At the DFT-LDA level, La2MnFeO6 (space group R-3) (+2% uniaxial strain along [0001], other dimensions held) (remark: not the ground state) shows a density of states within about 0.2 eV of the Fermi energy of 0.280 states/eV per atom, a spin polarization around the Fermi energy of -100 % and a largest local magnetic moment (spin contribution) of 3.799 μB.
According to DFT (PBEsol), Mn2FeNi (space group #99) (under uniaxial strain of +1.5% in the [100] direction) (remark: doubtful) has a density of states within about 0.2 eV of the Fermi energy of 1.133 states/eV per atom, a Fermi-surface average of vF of 2.955 10⁵ m/s, a spin polarization around the Fermi energy of 19.58 %, a largest local magnetic moment (spin contribution) of 1.799 μB, a strain energy of 2.589 meV/atom and a uniaxial tensile stress (negative in compression) of 5.168 GPa.
According to optB86b-vdW, Mn3CuN (space group P-4m2) has a density of states within about 0.4 eV of the Fermi energy of 0.861 states/eV per atom and a largest local magnetic moment (spin contribution) of 2.433 μB. When Mn3CuN (tetragonal, P4/mmm) is measured, the ordered moment is 1.12 μB (for Mn, Mn III site, approximate).
According to rVV10, a freestanding sheet of HfZrSe4 (uniaxial Δa/a0 = +3% at fixed transverse dimensions, with a the shortest lattice vector) has a CBM depth below vacuum of 5.10 eV.
At the DFT (PBEsol) level, Fe3Co2Ni (space group #10) shows a density of states within about 0.4 eV of the Fermi energy of 0.890 states/eV per atom, a spin polarization around the Fermi energy of -63.22 % and a largest local magnetic moment (spin contribution) of 2.785 μB.
At the MACE-MPA-0 (machine-learned potential) level, cupric selenide (CuSe) (space group #131) (remark: without LO-TO splitting) shows a highest-frequency Γ mode without LO–TO splitting of 218 cm-1. In the lab, CuSe (hexagonal CuSe, P63/mmc) shows a highest zone-centre phonon of 262 cm⁻¹ (powder, micro-Raman spectroscopy).
According to rev-vdW-DF2, 2H-tungsten(IV) telluride (+0.75% equibiaxial strain in (0001)) has a lattice constant a of 3.562 Å, a lattice parameter c of 14.06 Å, a theoretical density of 9.437 g/cc, an average nearest-neighbor distance ⟨dNN⟩ of 2.741 Å, a shortest Te–neighbor distance in the first coordination shell of 2.741 Å and a maximum first-shell bond length around tellurium of 2.741 Å. Experimentally, unstrained WTe2 (Pmn21) has a density of 9.43 g/cm³.
According to DFT (PBE), HfAs (space group #225) has an elastic constant C44 of 30.57 GPa, a ν (Hill average) of 0.297, a polycrystalline longitudinal sound velocity of 4.426 km/s, an aggregate shear-wave velocity VS of 2.381 km/s and a θD from elastic constants of 291.6 K.
According to DFT (PBE), a freestanding sheet of chromium thiobromide (CrSBr) (-2.4% in-plane uniaxial strain perpendicular to the shortest lattice vector) has a total magnetic moment per atom of 1.00 μ_B/atom.
At the SevenNet-l3i5 (machine-learned potential) level, alpha-cristobalite SiO2 (space group P41212) shows a formation energy of -2.80 eV per atom. In experiments on it, the formation enthalpy is -908.35 kJ/mol (α cristobalite, 298 K).
At the RPBE level, ZrTi3MoN5 (space group #160) (-0.8% equibiaxial strain in (0001)) shows a theoretical bandgap of 0.00 eV.
At the MACE-MPA-0 (machine-learned potential) level, Mn2Co4GaSi (space group #166) shows a cell volume per atom of 11.4 Å³/atom.
According to r2SCAN meta-GGA, Cd2ZnSe3 (space group #119) (+3% equibiaxial strain in (001)) has a cell volume per atom of 27.2 Å³/atom.
At the DFT (PBE) level, HfTiN (space group #31) (remark: doubtful: it includes the strain energy of another functional's geometry) shows a formation energy of -1.24 eV per atom.
According to WC, delta-titanium(II) hydride (-1.5% equibiaxial strain in (110)) has a density of states within about 0.2 eV of the Fermi energy of 0.503 states/eV per atom and a Fermi-surface average of vF of 1.969 10⁵ m/s.
According to DFT (PBE), Hf6CN5 (space group #12) has a theoretical bandgap of 0.00 eV.